Zn5S3SeTe (space group Imm2) by Stillinger-Weber (force field) -> volume 22 Å3/atom
Ca2AgSn (space group Amm2), -1.2% biaxial strain in the (100) plane by DFT (PBEsol) -> volume 27 Å3/atom
NiClI (space group R3m), at 1 GPa by PBE+D3(BJ) -> volume 23 Å3/atom
CdSnSiGeO7 (space group P1), -2.4% uniaxial strain along [010] by DFT (PBEsol) -> volume 12 Å3/atom
CoPtPd2Si4 (space group Pm), +0.75% uniaxial strain along [001] by MACE-MPA-0 (machine-learned potential) -> volume 14 Å3/atom
tetragonal LaC2 by DFT (PBE) -> volume 17 Å3/atom; vs observed: volume 16.95 Å³/atom (diffraction)
Cu2CrF6 (space group P42/mnm) by PBE+U -> volume 12 Å3/atom
zinc-blende CuBr, +2% uniaxial strain along [111] by r2SCAN meta-GGA -> volume 23 Å3/atom; vs observed: unstrained CuBr (F-43m): volume 23.09 Å³/atom (diffraction)
NiSi (space group Pmmn) by DFT (PBE) -> volume 12 Å3/atom; vs observed: NiSi (Pnma): volume 12.09 Å³/atom (diffraction)
Os2P2NCl (space group Pc) by DFT (PBE) -> volume 14 Å3/atom
CaMnTe2 (space group C2/m) by MACE-MPA-0 (machine-learned potential) -> volume 29 Å3/atom
Sb2MnFeO6 (space group R3) by PET-OMat-S (machine-learned potential) (remark: not the ground state) -> volume 14 Å3/atom
Zn2PBr (space group P-6m2) by r2SCAN meta-GGA -> volume 22 Å3/atom
B1 LiF, -1% uniaxial strain along [001] by DFT (PBEsol) -> volume 8 Å3/atom; vs observed: unstrained LiF (Fm-3m): volume 8.17 Å³/atom (diffraction)
ordered Cd0.5Zn0.5O (space group R3m), -1% biaxial strain in the (0001) plane by PET-OMat-S (machine-learned potential) -> volume 14 Å3/atom
L12 Pd3Fe (space group Pm-3m) by DFT (PBE) -> volume 15 Å3/atom
VRh2Sn (space group I4/mmm) by r2SCAN meta-GGA -> volume 15 Å3/atom; vs observed: volume 15.04 Å³/atom (diffraction)
Ta2W2Mo (space group I4mm), +3% biaxial strain in the (001) plane by DFT (PBE) -> volume 17 Å3/atom
TaWS2Se2 (space group P3m1) by DFT-LDA -> volume 19 Å3/atom
La2NiSiS6 (space group P4/mmm), at 5 GPa by DFT (PBEsol) -> volume 18 Å3/atom
HfZrNiSi4 (space group Cmcm) by DFT (PBE) -> volume 16 Å3/atom
BaSrTi2O6 (space group Fm-3m) by DFT (PBEsol) -> volume 12 Å3/atom
ScAlO3 (space group R-3c), at 15 GPa by rigid-ion Morse (force field) -> volume 9 Å3/atom; vs observed: ScAlO3 (Pnma) at ambient pressure: volume 9.30 Å³/atom (diffraction)
B2 RuNb (space group Pm-3m) by PET-MAD-S 1.6 (machine-learned potential) -> volume 16 Å3/atom; vs observed: volume 16.14 Å³/atom (diffraction)